crystal, symmetry, method, remark, volume per atom [Å³ per atom], expt.
ottemannite Sn2S3, -, vdW-DF2, -, 27.3, volume = 23.28 Å³/atom (diffraction)
SiI4, #205, optB88-vdW, -, 41.7, volume = 42.98 Å³/atom (diffraction)
B2 TiOs, #221, PBE+D3, -, 14.4, volume = 14.47 Å³/atom (diffraction)
Ti3GeC2, #194, SCAN, -, 12.2, -
hcp Sc, -, revTPSS, -, 24.2, volume = 25.00 Å³/atom (diffraction)
hexagonal YMnO3, #185, BEEF-vdW, -, 12.8, "volume = 12.37 Å³/atom (180 K, diffraction)"
cotunnite-type CaH2, #62, "PET-MAD (a learned potential that was trained on r2SCAN), at its own relaxed structure and not DFT's", -, 11.8, volume = 11.98 Å³/atom (diffraction)
ZrAu2, #139, LAK, -, 19.8, -
BaSn2S5, #56, r2SCAN+D4, -, 25.5, "volume = 25.21 Å³/atom (293 K, diffraction)"
LuNi2B2C, #139, "PBEsol, at 300 K with vibrations, on the crystal relaxed again in that", -, 10.4, -
cubic GaV4S8, -, vdW-DF3-opt2, -, 16.9, volume = 17.34 Å³/atom (diffraction)
NaSb, #14, GGA-PBEsol, -, 29.1, volume = 29.80 Å³/atom (diffraction)
B3 MgS, -, rev-vdW-DF2, -, 22.8, MgS (Fm-3m): volume = 17.61 Å³/atom (diffraction)
LaB6, #221, RPBE, -, 10.4, volume = 10.26 Å³/atom (diffraction)
GdB6, #221, vdW-DF-cx, -, 9.9, volume = 9.93 Å³/atom (diffraction)
orthorhombic Bi2WO6, #29, rev-vdW-DF2, -, 13.8, volume = 13.55 Å³/atom (diffraction)
scheelite-type CaMoO4, #88, HSE06, -, 13.1, "volume = 12.99 Å³/atom (298 K, diffraction)"
defect chalcopyrite ZnGa2S4, -, r2SCAN+D3, -, 20.5, -
CrC6O6, #62, PBE0, -, 19.1, "volume = 14.88 Å³/atom (11 K, diffraction)"
Tl2TeBr6, P4/mnc, GGA-PBE, -, 36.2, volume = 33.10 Å³/atom (diffraction)
NbNi3, #59, HSE06, -, 11.9, volume = 12.44 Å³/atom (diffraction)
Pb2VO2(SeO3)2Cl, P21, LAK, -, 16.3, "volume = 15.75 Å³/atom (293 K, diffraction)"
NaCl-type ThC, -, GGA-PBEsol, -, 18.6, -
GdIr2, #227, GGA-PBEsol, -, 17.7, volume = 17.93 Å³/atom (diffraction)
Ti2InC, #194, rev-vdW-DF2, -, 14.9, -
RbBa2P5O15, Pc, AM05, -, 15.5, "volume = 14.94 Å³/atom (173 K, diffraction)"
LuAg2, #139, r2SCANh, -, 20.1, -
MnV2O4, Fd-3m, PBE+D3, D3 may have made this false, 10.6, volume = 11.04 Å³/atom (diffraction)
chalcopyrite AgAlSe2, I-42d, HSE06, -, 24.8, volume = 23.83 Å³/atom (diffraction)
MAX-phase Ti2GaN, -, BEEF-vdW, -, 13.2, -
orthorhombic LiInS2, -, r2SCANh, -, 22.8, volume = 22.43 Å³/atom (diffraction)
cubic CaZrO3, #221, HSEsol, -, 13.6, volume = 12.99 Å³/atom (diffraction)